Simulation summary

Crystal  Symmetry  System  Theory  Remark  Work function φ [eV]  experimental value
ScTaGe4  F222  (110) surface, 4.5 Å film  GGA-PBE  -  4.10  -
Pd  -  (111) slab, 11.4 Å thin film  GGA-PBE  -  5.24  work function 5.55 eV ((111) face)
Hf2ZrSe5Te  -  neutral Te antisite on the Se site (site 3 of 5) in a sheet, 27-atom supercell  DFT-LDA  doubtful  5.20  -
CoAg  P-6m2, no. 187  (11-20) slab, 7.9 Å thin film  optB88-vdW  -  4.21  -
TiMoTe4  -  ultrathin sheet  revPBE  doubtful  4.92  -
Ta2TiVC4  C2/m, no. 12  (010) slab, 6.1 Å thin film  GGA-PBEsol  -  4.24  -
orthorhombic WP2  -  (010) slab, 5.6 Å thin film  rev-vdW-DF2  -  5.18  -
delta-Al3Ni2  P-3m1, no. 164  (0001) slab, 14.7 Å thin film  PW91  -  4.13  -
InZrCN  P4/mmm  (110) surface, 4.6 Å film  DFT-LDA  -  4.13  -
ordered W0.5Mo0.5  Pmmm, no. 47  (001) slab, 15.6 Å thin film  GGA-PBEsol  -  4.74  -
ReSTe  R3m, no. 160  ultrathin sheet, 3-layer slab  r²SCAN+rVV10+SOC  doubtful  4.78  -
CeRh2P2  P4/nmm, no. 129  (100) slab, 4.1 Å thin film  MS2  -  4.12  -
WC-type ZrS  -  (11-20) slab, 5.2 Å thin film  GGA-PBEsol  -  3.68  -
MoSeTe  -  ultrathin sheet  HSE  doubtful: this k-mesh is coarse for a metal  4.63  -
MoPtNi  Imm2, no. 44  (100) slab, 4.0 Å thin film  r²SCAN  -  4.87  -
W5Mo  Cmmm, no. 65  (010) slab, 9.0 Å thin film  GGA-PBE  -  4.86  -
ZrSiC2  R3m, no. 160  (11-20) slab, 4.9 Å thin film  optB88-vdW  -  3.53  -
TiPtSi2  -  (010) film, about 11 Å thick (on the ordered crystal's own axes), with Ge for the outermost Si  rVV10  -  4.18  -
rhombohedral Bi  -  (11-20) slab, 9.2 Å thin film  DFT-LDA  -  4.30  Bi (R-3m): work function 4.22 eV (relatively uncertain, photoemission)
Pt5PdSi3  C2, no. 5  (100) slab, 6.1 Å thin film  GGA-PBE  -  5.10  -
NbSe2  P6_3/mmc, no. 194  ultrathin sheet, number of layers: 1  PBE+D3(BJ)  -  5.50  NbSe2 (P63/mmc): work function 5.9 eV
YIn3  -  (111)-oriented film, thickness of about 10 Å, with substitution of the outermost In by Al  GGA-PBEsol  -  3.86  -
ZrTi2  P-6m2  (11-20) surface, 7.0 Å film  GGA-PBEsol  -  4.32  -
Nb2Mo3  C2/m, no. 12  (100) slab, 19.4 Å thin film  rev-vdW-DF2  -  3.83  -